At the B3PW91 level, tetragonal Na1 P2 Rb1 Zn2 [P4mm] shows a volume of 23.3 Å³ per atom.

At the HSE06 hybrid DFT level, monoclinic Ba2 Cu3 O6 Sr1 [C2/m] shows a volume of 14.5 Å³ per atom.

Experiment gives MgLa (Pm-3m) a volume of 31.17 Å³/atom (diffraction). At the PET-OMAD-S (machine-learned potential) level, B2 MgLa [Pm-3m] shows a volume of 30.0 Å³ per atom.

At the MACE-MPA-0 (machine-learned potential) level, LiMg3Ge8 [R-3m] shows a volume of 20.9 Å³ per atom.

According to HSE06 hybrid DFT, tetragonal Hf2 Ru1 Zn1 [P4/mmm] has a volume of 17.5 Å³ per atom.

According to BEEF-vdW, orthorhombic Cu1 Hf1 In1 Mg1 [Imm2] has a volume of 19.4 Å³ per atom.

According to DFT (PBEsol), rhombohedral Au1 Br1 Ca2 O2 [R-3m] (-3% biaxial strain in the (0001) plane) has a volume of 18.6 Å³ per atom.

At the r2SCAN meta-GGA level, orthorhombic C1 N2 Ta2 Ti1 [Ama2] shows a volume of 11.3 Å³ per atom.

Experimentally, TiAl2 (Cmmm) has a volume of 16.09 Å³/atom (diffraction). According to rev-vdW-DF2, TiAl2 [Cmmm] has a volume of 15.9 Å³ per atom.

According to HSE06 hybrid DFT, monoclinic Al1 Ga1 In1 N4 Y1 [Pm] has a volume of 13.5 Å³ per atom.

According to r2SCAN+D3(BJ), rhombohedral magnesium zirconate [R-3c] has a volume of 11.9 Å³ per atom.

At the DFT-LDA level, hexagonal Ag1 Ba2 Cu1 P2 [P-6m2] shows a volume of 23.3 Å³ per atom.

As measured, Ag1 C1 N1 S1 (C2/c) has a volume of 17.71 Å³/atom (diffraction). At the DFT-LDA level, monoclinic Ag1 C1 N1 S1 [Cm] shows a volume of 20.7 Å³ per atom.

At the HSE06 hybrid DFT level, rhombohedral copper aluminum ditelluride [R3m] shows a volume of 27.8 Å³ per atom.

According to r2SCAN meta-GGA, tetragonal La2 Mg1 Y1 [I-4m2] has a volume of 32.5 Å³ per atom.

At the r2SCAN meta-GGA level, half-Heusler TiPtGe (at 12 GPa) shows a volume of 16.5 Å³ per atom.

At the r2SCAN meta-GGA level, tetragonal Cd1 Pb1 Se2 [P4/mmm] shows a volume of 26.3 Å³ per atom.

Experimentally, SiC (R3m) at ambient pressure has a volume of 10.35 Å³/atom (diffraction). At the HSE06 hybrid DFT level, orthorhombic silicon carbide [I212121] (at 15 GPa) shows a volume of 10.1 Å³ per atom.

At the r2SCAN meta-GGA level, hexagonal Ag1 Ni2 Sn1 [P63/mmc] shows a volume of 15.2 Å³ per atom.

At the r2SCAN meta-GGA level, orthorhombic ordered Sc0.5Al0.5N [Pmmn] (-1.5% uniaxial strain along [100]) shows a volume of 9.8 Å³ per atom.

According to vdW-DF2, BaPO3 [Fm-3m] has a volume of 13.1 Å³ per atom.

At the BLYP level, Ti2VMo2 [R-3m] shows a volume of 16.2 Å³ per atom.

According to r2SCAN meta-GGA, HfTaNb2C2 [P3m1] has a volume of 14.5 Å³ per atom.

According to DFT (PBEsol), rhombohedral Cs1 La1 Te2 [R-3m] has a volume of 41.7 Å³ per atom.

According to HSE06 hybrid DFT, tetragonal C1 N3 Ta1 Ti3 [P4/mmm] has a volume of 9.8 Å³ per atom.

In experiments on unstrained AgInO2 (R-3m), the volume is 14.63 Å³/atom (diffraction). According to optB86b-vdW, delafossite silver indium oxide (-2.4% uniaxial strain along [1-100]) has a volume of 14.8 Å³ per atom.

Experimentally, Mg3BN3 (P63/mmc) has a volume of 12.46 Å³/atom (diffraction). According to r2SCAN+rVV10, hexagonal magnesium boron nitride [P63/mmc] has a volume of 12.3 Å³ per atom.

At the PET-OMat-S (machine-learned potential) level, trigonal S1 Sn6 Te5 [P-3m1] (-1.5% biaxial strain in the (10-10) plane) shows a volume of 31.0 Å³ per atom.

According to r2SCAN+rVV10+SOC, SrCd4Se2S3 [Immm] has a volume of 22.4 Å³ per atom.

At the DFT-LDA level, rhombohedral Cd1 Hg2 Te4 Zn1 [R3m] shows a volume of 32.2 Å³ per atom.

According to PET-OMat-S (machine-learned potential), Pb5Si3 [P-43m] has a volume of 33.9 Å³ per atom.

According to HSE06 hybrid DFT, orthorhombic Ir5 Mo1 [Cmmm] has a volume of 14.2 Å³ per atom.